[GFN1-xTB (tight binding)] MoS2, freestanding sheet, uniaxial ΔL/L_0 = -0.8% along the in-plane direction orthogonal to a shortest lattice vector: calculated smallest direct gap = 1.447 eV
[PBEsol] Ni6PtMn (No. 123): density = 11.12 g/cm³, mean distance to the nearest neighbour = 2.486 Å, lattice constant a = 3.552 Å, lattice constant c = 7.124 Å, mean distance from the Mn site to its 12 nearest neighbours = 2.489 Å
[r2SCAN] L10 FeNi: net magnetic moment = 1.75 μB per atom [measured: Fe0.5Ni0.5 (alloy, Fm-3m): saturation moment per atom = 1.65 μB (magnetisation)]
[PBEsol] TiFe2PbO6 (No. 146): calculated smallest direct gap = 0.781 eV
[WC] Ti2S2Te (No. 109), using the Ga2S2Te cell parameters: net magnetic moment = 0.24 μB per atom
[PBEsol] orthorhombic MgSiN2 (No. 33), uniaxially strained by -1.2% along [010]: energy relative to the unstrained cell = 1.040 meV/atom, uniaxial stress, positive in tension = -2.588 GPa
[PBE] ordered Cd0.5Zn0.5Se (No. 156), using the CdZnS2 cell parameters: shear modulus (Hill average) = 7.79 GPa, Young's modulus (Hill average) = 22.71 GPa, elastic constant C11 = 100.8 GPa, elastic constant C12 = 87.43 GPa, elastic constant C13 = 76.07 GPa
[PBE+D3(BJ)] MoReSSe3 (P3m1), at 1 GPa: density of states within about 0.2 eV of the Fermi level = 0.557 states/eV per atom
[PET-OMat-S (machine-learned potential)] Pb3Sn (No. 225): formation energy = 0.04 eV per atom
[LDA] Pb3C2Ge (No. 186): volume = 20.8 Å³ per atom
[PW91] Ru2Al9 (P21/c) (remark: doubtful: it includes the strain energy of another functional's geometry): formation energy = -0.37 eV per atom
[PBEsol] ordered Ta0.75Nb0.25Co2 (No. 160): density of states within about 0.4 eV of the Fermi level = 1.489 states/eV per atom, spin polarisation near the Fermi level = -7.51 %, largest spin moment on one atom = 0.246 μB